crystal  symmetry  theory  remark  elastic stiffness constant C33 [GPa]  elastic stiffness constant C44 [GPa]  elastic stiffness constant C66 [GPa]  experiment
half-Heusler TiNiSn  F-43m  optB88-vdW  -  220  65.0  65.0  -
rock-salt LaTe  Fm-3m, #225  r2SCANh  -  150  9.2  9.2  -
h-HoMnO3  -  BEEF-vdW  -  298  90.3  54.6  -
PbCrO4  P21/c, #14  revPBE  it relaxed far from the starting structure  37.0  14.3  14.7  -
rutile SnO2  P42/mnm  r2SCAN+rVV10  -  443  100  210  C33 449 GPa (single crystal, ultrasonic pulse superposition), C44 103 GPa (single crystal, ultrasonic pulse superposition), C66 207.4 GPa (cassiterite (rutile structure), 298 K)
CoS2  Pa-3  OFR2  -  221  77.6  77.6  -
2H-SnS2  P-3m1  SCAN  -  19.2  5.7  48.5  C33 39 GPa (2H (also labelled 1T), trigonal berndtite, single crystal, 295 K, rho*v_L^2 from time-domain Brillouin scattering velocity)
rutile-type FeF2  -  revTPSS  -  167  32.6  73.5  C33 184 GPa (1.5 K)
PbFeO(BO3)  Pnma, #62  vdW-DF-cx  -  149  66.2  31.7  -
rhombohedral LaAlO3  -  revTPSS  -  394  122  103  C33 411 GPa (Brillouin scattering and ultrasound), C44 121 GPa (Brillouin scattering and ultrasound), C66 93 GPa (Brillouin scattering and ultrasound)
hexagonal ReB2  P63/mmc  B3LYP  -  1038  254  250  C33 1023 GPa (hexagonal ReB2 type, 295 K, resonant ultrasound spectroscopy), C44 269 GPa (hexagonal ReB2 type, 295 K, resonant ultrasound spectroscopy), C66 241 GPa (hexagonal ReB2 type, 295 K, resonant ultrasound spectroscopy)
titanite-type CaSi2O5  -  DFT (PBE)  -  339  33.5  89.1  -
LiGaO2  Pna21  DFT (PBEsol)  -  152  49.2  50.2  -
rock-salt NiO  -  BLYP  -  290  66.0  66.0  C44 105 GPa (298 K, ultrasonic)
CdSb  Pbca  OFR2  -  75.7  14.3  23.3  -
CaF2  Fm-3m  DFT (PBEsol)  -  166  32.9  32.9  C44 33.7 GPa (single crystal, 298 K, adiabatic), C66 33.8 GPa (fluorite, single crystal)
cubic perovskite KMnF3  Pm-3m, #221  HSE06 hybrid DFT  -  119  25.5  25.5  C44 25.6 GPa (cubic, single crystal, Brillouin scattering)
BGO (Bi4Ge3O12)  -  PBE+D3  -  116  40.5  40.5  C44 43.6 GPa (single crystal, 298 K)
zircon GdVO4  -  BEEF-vdW  -  273  42.3  15.3  -
orthorhombic NiSi  Pnma, #62  r2SCAN+D3  -  257  127  149  -
rutile GeO2  -  optB88-vdW  -  507  136  236  C33 599.4 GPa (rutile structure, 298 K), C44 161.5 GPa (single crystal, ultrasonics), C66 258.4 GPa (single crystal, ultrasonics)
Cs2AgBiBr6  Fm-3m  DFT (PBEsol)  -  45.6  7.2  7.2  C44 10.1 GPa (single crystal, 293 K, Brillouin light scattering)
stibnite (Sb2S3)  -  HSE06+D3  -  62.9  40.2  13.7  -
wurtzite ZnS  -  OFR2  -  152  28.1  32.8  C33 140 GPa (single crystal, ultrasonic), C44 28 GPa (single crystal, ultrasonic), C66 32.4 GPa